{"compound": "CuAgIn2Te4", "space_group": "Pm", "system": "1 + 1 superlattice", "method": "optB88-vdW", "volume per atom [A^3/atom]": 34.2}
{"compound": "SrAg2Pd", "space_group": "Cmcm, orthorhombic", "method": "PET-OMAD-S (machine-learned potential)", "volume per atom [A^3/atom]": 21.3}
{"compound": "MgZnS2", "space_group": "P3m1, trigonal", "system": "1 + 1 superlattice", "method": "PBEsol", "volume per atom [A^3/atom]": 20.9}
{"compound": "VWBC", "space_group": "Pmm2, orthorhombic", "system": "2 + 2 superlattice", "method": "PET-OMat-S (machine-learned potential)", "volume per atom [A^3/atom]": 10.5}
{"compound": "LiLa2AuO2TeS", "space_group": "Pmm2", "system": "1 + 1 superlattice", "method": "PBEsol", "volume per atom [A^3/atom]": 19.1}
{"compound": "VPdPt4", "space_group": "C2/m, monoclinic", "method": "HSE06", "volume per atom [A^3/atom]": 14.6}
{"compound": "TaNbMn2Fe2", "space_group": "Pmma, orthorhombic", "system": "2 + 2 superlattice", "method": "PET-OMat-S (machine-learned potential)", "volume per atom [A^3/atom]": 13.0}
{"compound": "Sc3Ru2Fe", "space_group": "Cmmm, orthorhombic", "method": "r2SCAN", "volume per atom [A^3/atom]": 16.6}
{"compound": "cubic antiperovskite Sr3SiO", "space_group": "Pm-3m, cubic", "method": "MACE-MPA-0 (machine-learned potential)", "volume per atom [A^3/atom]": 25.7, "experimental value": "Sr3SiO (Pnma): volume 25.54 Å³/atom (diffraction)"}
{"compound": "AgAu", "space_group": "P4/mmm", "system": "3 + 3 superlattice", "method": "PBEsol", "volume per atom [A^3/atom]": 16.9}
{"compound": "BaMg2Co", "space_group": "Cmcm, orthorhombic", "method": "PBEsol", "volume per atom [A^3/atom]": 24.4}
{"compound": "Mg4RhNiAuAg", "space_group": "P3m1, trigonal", "system": "3 + 3 superlattice", "method": "r2SCAN", "volume per atom [A^3/atom]": 15.9}
{"compound": "Ti2C", "space_group": "I4_1/amd, tetragonal", "method": "PBEsol", "volume per atom [A^3/atom]": 13.0}
{"compound": "Sc2Co3Ir3B4", "space_group": "P6/mmm, hexagonal", "system": "2 + 2 superlattice", "method": "PBEsol", "volume per atom [A^3/atom]": 11.5}
{"compound": "CsRbC2N2", "space_group": "Pc, monoclinic", "system": "2 + 2 superlattice", "method": "HSE06", "volume per atom [A^3/atom]": 24.5}
{"compound": "Mo4Rh2CoNi", "space_group": "P21/m", "system": "2 + 2 superlattice", "method": "PBEsol", "volume per atom [A^3/atom]": 13.5}
{"compound": "LaYC4", "space_group": "P4/nmm, tetragonal", "system": "2 + 2 superlattice", "method": "PET-OMat-S (machine-learned potential)", "volume per atom [A^3/atom]": 15.6}
{"compound": "BaLaCuS3", "space_group": "P21/m", "method": "PBEsol", "volume per atom [A^3/atom]": 25.3}
{"compound": "AlInGa2As4", "space_group": "Pc", "system": "2 + 2 superlattice", "method": "r2SCAN", "volume per atom [A^3/atom]": 24.1}
{"compound": "RhAuCd2In2", "space_group": "P4mm, tetragonal", "system": "3 + 3 superlattice", "method": "PET-MAD-S 1.6 (machine-learned potential)", "volume per atom [A^3/atom]": 22.4}
{"compound": "KRbEu2O4", "space_group": "P2/m, monoclinic", "system": "1 + 1 superlattice", "method": "r2SCAN", "volume per atom [A^3/atom]": 17.5}
{"compound": "CdHgAs4", "space_group": "F222", "method": "PBEsol", "volume per atom [A^3/atom]": 25.0}
{"compound": "AlB2-type MgB2", "space_group": "P6/mmm", "method": "TM", "volume per atom [A^3/atom]": 9.3, "experimental value": "volume 9.68 Å³/atom (diffraction)"}
{"compound": "Li2AgSb", "space_group": "F-43m", "method": "PBEsol", "volume per atom [A^3/atom]": 17.5, "experimental value": "volume 17.83 Å³/atom (diffraction)"}